First-principles data

## SrAu3Ga2 [P6/mmm]
r2SCAN+D4 results
remark: doubtful
N(E) within ~0.4 eV of E_F: 0.415 states/eV per atom

## NaRhS2 [P-3m1]
r2SCAN results
arithmetic mean of the Voigt and Reuss shear moduli: 41.35 GPa
polycrystalline Young's modulus (Hill): 104.9 GPa
C11: 161.1 GPa
C12: 56.35 GPa
C13: 40.64 GPa
C33: 102.3 GPa

## MgTi2C [R-3m]
PET-MAD-S 1.6 (machine-learned potential) results
V/N: 15 Å³/atom

## In7P2As2Sb3 [I-4m2], neutral As interstitial, 28-atom cell, from the pure elements
PBEsol results
defect formation enthalpy ΔH_f: 2.0 eV

## Nb3Al2C [P4132], silicon on the carbon site, 1 in 4
r2SCAN+D3(BJ)+SOC results
calculated energy of the lowest unoccupied state relative to the highest occupied state: 0.000 eV

## BeHg2Te3 [Cmc21]
HSE06 results
calculated VBM–CBM gap: 1.2 eV

## TiTaFeCo [F-43m]
optB88-vdW results
N(E) within ~0.4 eV of E_F: 0.974 states/eV per atom
spin polarization ratio near the Fermi energy: 29.12 %
maximum local spin moment: 1.043 μB

## Sc2ZrN3 [Immm]
r2SCAN results
V/N: 12 Å³/atom

## Y8C3NSe4 [R-3m], phosphorus on the selenium site (site 1 of 2), 1 in 8
r2SCAN+D3(BJ)-ATM results
N(E) within ~0.4 eV of E_F: 0.105 states/eV per atom

## calcium tungstate [I41/a], (101)-oriented surface, 9.5 Å film
r2SCAN results
electron affinity: 1.7 eV

## AuBiOS [Cmme]
r2SCAN results
a-axis length: 5.652 Å
b: 5.671 Å
lattice constant c: 9.212 Å
crystal density: 10.21 g/cm³
mean nearest-neighbour distance: 2.368 Å
average distance from S to its 2 nearest neighbors: 2.387 Å

## Nb2CrMn [P4/mmm], neutral chromium vacancy defect, 32-atom cell, from the pure elements
LDA results
remark: doubtful: it includes the strain energy of another functional's geometry
defect formation enthalpy ΔH_f: 1.9 eV

## L21 Co2FeAl, antimony on the iron site, 1 in 8
PET-OMat-S (machine-learned potential) results
substitution energy: 1.1 eV

## AsP [C2/m]
mBEEF results
remark: doubtful: it includes the strain energy of another functional's geometry
formation energy: 0.1 eV/atom

## RuRh2 [I4/mmm], (001)-oriented surface, 5.7 Å film
r2SCAN+SOC results
surface energy γ: 2.5 J/m²

## Sc3BiTe2 [I4/mmm], (110)-oriented surface, 11.7 Å film
r2SCAN+SOC results
N(E) within ~0.2 eV of E_F: 0.658 states/eV per atom

## IrNiSe4 [C2/m], sheet, 2 layers
HSE06+D3(BJ) results
N(E) within ~0.2 eV of E_F: 0.423 states/eV per atom

## C-type lanthanum oxide, lead on the lanthanum site (site 1 of 2), 1 in 16
PBEsol results
calculated largest energy gap near the Fermi level: 2.409 eV
calculated energy of the lowest unoccupied state relative to the highest occupied state: 0.127 eV
measured: La2O3 (C-form, Ia-3): optical gap = 5.6 eV (film, onset of strong absorption, UV absorption edge)

## Ti2MoAu [Fm-3m], (110)-oriented surface, 11.1 Å film
optB88-vdW results
remark: doubtful: it includes the strain energy of another functional's geometry
surface energy γ: 2.1 J/m²

## YCuTe2 [P2/m], silver on the copper site, 12.5% Ag
HSE06 results
calculated largest energy gap near the Fermi level: 0.958 eV
calculated energy of the lowest unoccupied state relative to the highest occupied state: 0.958 eV
measured: undoped YCuTe2 (low-temperature trigonal, P-3m1): band gap = 0.6 eV (ceramic)

## Au8Cu [I4/mmm], neutral copper on the gold site (next to 10 Au and 2 Cu), 27-atom cell, Cu-rich
r2SCAN+D3(BJ) results
defect formation enthalpy ΔH_f: 0.0 eV

## orthorhombic antiperovskite Ba3SiO, nitrogen on the oxygen site, 1 in 8
r2SCAN results
a-axis length: 7.618 Å
b: 10.76 Å
lattice constant c: 7.563 Å
average of the 6 shortest interatomic distances from the doping site: 2.706 Å
lattice volume change on a per-atom basis: 0.225 %

## Nb4W2SiGe3 [Amm2]
PBEsol results
V/N: 16 Å³/atom

## tantalum pentoxide [Pmmn], rhodium on the tantalum site, 12.5% Rh
DD-r2SCANH results
calculated largest energy gap near the Fermi level: 2.377 eV
calculated energy of the lowest unoccupied state relative to the highest occupied state: 2.377 eV
total spin moment m_s of the cell: 2 μB
maximum local spin moment: 0.875 μB
measured: undoped Ta2O5 (Amm2): band gap = 4.0 eV (powder, diffuse reflectance)

## SrMg2PtGe [I4mm], (100) surface, 6.6 Å film
HSE06 results
remark: doubtful: it includes the strain energy of another functional's geometry
surface energy γ: 1.0 J/m²

## Ru4Ir5Co3 [P3m1]
optB88-vdW results
remark: doubtful: it includes the strain energy of another functional's geometry
formation energy: 0.1 eV/atom

## Ga5PAs3Sb [Cm], (010)-oriented surface, 4.0 Å film
r2SCAN results
IP: 5.4 eV

## ilmenite-type zinc metasilicate [R-3], platinum on the zinc site, 12.5% Pt
PBEsol results
calculated energy of the lowest unoccupied state relative to the highest occupied state: 0.951 eV

## ScCoCuIn [F-43m], neutral Cu vacancy, 32-atom cell, from the pure elements
MACE-MPA-0 (machine-learned potential) results
defect formation enthalpy ΔH_f: 0.2 eV

## potassium germyl [Pm], antimony on the germanium site, 1 in 6
HSE06 results
calculated largest energy gap near the Fermi level: 1.967 eV
calculated energy of the lowest unoccupied state relative to the highest occupied state: 0.936 eV
total spin moment m_s of the cell: 1 μB
maximum local spin moment: 0.103 μB

## La2NiZn3 [Pmm2], cadmium on the zinc site (next to 1 Ni and 2 Zn), 1 in 12
r2SCAN results
a-axis length: 3.807 Å
b: 4.529 Å
lattice constant c: 7.699 Å
average of the 3 shortest interatomic distances from the doping site: 2.699 Å
lattice volume change on a per-atom basis: 1.164 %

## La6Rh2CoAu [R3]
r2SCAN+SOC results
N(E) within ~0.4 eV of E_F: 0.811 states/eV per atom